Computed values

With MACE-MPA-0 (machine-learned potential), we obtain for Na2ZnSiO4 in Pc, monoclinic (-2.4% (001) biaxial strain) a V/N of 12.9 Å3/atom. Measurements on unstrained Na2ZnSiO4 (Pc) find a volume of 12.51 Å³/atom (diffraction).

With MACE-MPA-0 (machine-learned potential), we obtain for the hafnium zirconium titanium selenide HfZrTiSe6 in P3m1, trigonal an E_f of -0.98 eV/atom.